{"compound": "MgVAsP", "space_group": "P-6m2, No. 187", "system": "2 + 2 superlattice", "method": "DFT (PBE)", "magnetization M [μB per atom]": 0.17}
{"compound": "TaVCN", "space_group": "P3m1, No. 156", "method": "MACE-MPA-0 (machine-learned potential)", "isotropic shear modulus μ (Hill approximation) [GPa]": 101.2, "E_Hill [GPa]": 270.9, "C11 [GPa]": 482.4, "C12 [GPa]": 184.9, "C13 [GPa]": 159.1, "C33 [GPa]": 542.5}
{"compound": "Zr₂HfCN₂", "space_group": "I4/mmm, No. 139", "method": "DFT (PBE)", "theoretical energy gap [eV]": 0.00}
{"compound": "ordered Sn₀.₂₅Si₀.₃₇₅Ge₀.₃₇₅", "space_group": "P2₁, No. 4", "system": "2 + 2 superlattice", "method": "DFT (PBE)", "mean Ge–neighbor distance (4 nearest neighbors) [angstrom]": 2.547, "mean Si–neighbor distance (4 nearest neighbors) [angstrom]": 2.474}
{"compound": "stannic sulfide (SnS₂)", "system": "freestanding sheet, two layers, turned 180°, S over Sn", "method": "PBE+D3(BJ)", "theoretical energy gap [eV]": 1.44}
{"compound": "LaCeCl₆", "space_group": "P-6, No. 174", "method": "DFT (PBE)", "highest spin moment of any atom [μ_B]": 0.981}
{"compound": "AlAg", "space_group": "Pmma", "system": "1 + 1 superlattice", "method": "r2SCAN meta-GGA", "mass density [g/cm^3]": 6.833, "⟨d_NN⟩ [angstrom]": 2.821, "lattice parameter along the a axis [angstrom]": 9.442, "b-axis length [angstrom]": 2.836, "c-axis lattice parameter [angstrom]": 4.895, "mean Ag–neighbor distance (12 nearest neighbors) [angstrom]": 2.852}
{"compound": "BaPd2As2", "space_group": "C2/m", "method": "PET-OMat-S (machine-learned potential)", "atomic volume [Å³ per atom]": 21.7}
{"compound": "Sr₂HfTaO₆", "space_group": "P4/mmm, No. 123", "system": "1 + 1 superlattice", "method": "DFT (PBEsol)", "mass density [g/cm^3]": 7.832, "⟨d_NN⟩ [angstrom]": 2.188, "lattice parameter along the a axis [angstrom]": 4.058, "c-axis lattice parameter [angstrom]": 8.120, "mean Ta–neighbor distance (6 nearest neighbors) [angstrom]": 2.020, "mean Hf–neighbor distance (6 nearest neighbors) [angstrom]": 2.039}
{"compound": "palladium (Pd)", "method": "r2SCAN meta-GGA", "atomic volume [Å³ per atom]": 15.0, "measured": "volume = 14.71 Å³/atom (diffraction)"}
{"compound": "SnSb₂Te₄", "system": "freestanding sheet", "method": "rVV10", "E_form [eV atom⁻¹]": -0.11}
{"compound": "WSSe", "system": "freestanding sheet, two layers, parallel, Se over S", "method": "PBE+D3(BJ)", "remark": "doubtful", "VBM depth below vacuum [eV]": 5.77}
{"compound": "nickel dibromide (NiBr₂)", "system": "freestanding sheet, two layers, turned 180°, Br over a deeper Br", "method": "DFT (PBE)", "VBM depth below vacuum [eV]": 5.88}
{"compound": "molybdenum(IV) telluride (MoTe₂)", "system": "freestanding sheet, two layers, parallel, Te over a hollow", "method": "HSE06 hybrid DFT", "remark": "doubtful", "VBM depth below vacuum [eV]": 5.16}
{"compound": "TaNbCN", "space_group": "Pmm2, No. 25", "system": "1 + 1 superlattice", "method": "MACE-MPA-0 (machine-learned potential)", "E_form [eV atom⁻¹]": -0.64}
{"compound": "InGaSe2", "system": "sheet, two layers, turned 180°, Se over a hollow", "method": "DFT-LDA", "remark": "doubtful", "electron affinity (EA) [eV]": 5.13}
{"compound": "Ba₂Sb", "space_group": "I4/mmm, No. 139", "method": "DFT (PBEsol)", "E_form [eV atom⁻¹]": -0.90}
{"compound": "Zr2CN", "space_group": "P-3m1", "system": "1 + 1 superlattice", "method": "DFT (PBEsol)", "atomic volume [Å³ per atom]": 12.3}
{"compound": "IrNiPtCu₃", "space_group": "P3m1, No. 156", "system": "2 + 2 superlattice", "method": "DFT (PBE)", "remark": "doubtful", "magnetization M [μB per atom]": 0.16}
{"compound": "Ti₂CoRuPt₂Cu₂", "space_group": "Pmmm, No. 47", "system": "2 + 2 superlattice", "method": "SevenNet-l3i5 (machine-learned potential)", "atomic volume [Å³ per atom]": 13.8}
{"compound": "SbAsS₂I₂", "space_group": "Pmc2₁, No. 26", "system": "4 + 4 superlattice", "method": "DFT-LDA", "conduction-band effective mass [mₑ]": 0.30}
{"compound": "FeB-type TiSi", "space_group": "Pnma", "method": "DFT (PBE)", "remark": "doubtful: the average over energy may be far from the value at the Fermi level itself, and can even change the other way", "density of states within about 0.4 eV of the Fermi energy [states/eV per atom]": 0.401}
{"compound": "tungsten(IV) sulfide (WS₂)", "system": "freestanding sheet", "method": "DFT-LDA", "VBM depth below vacuum [eV]": 5.94}
{"compound": "nickel (Ni)", "method": "r2SCAN meta-GGA", "magnetization M [μB per atom]": 0.73, "measured": "saturation moment per atom = 0.62 μB (experimental value quoted from the CRC Handbook)"}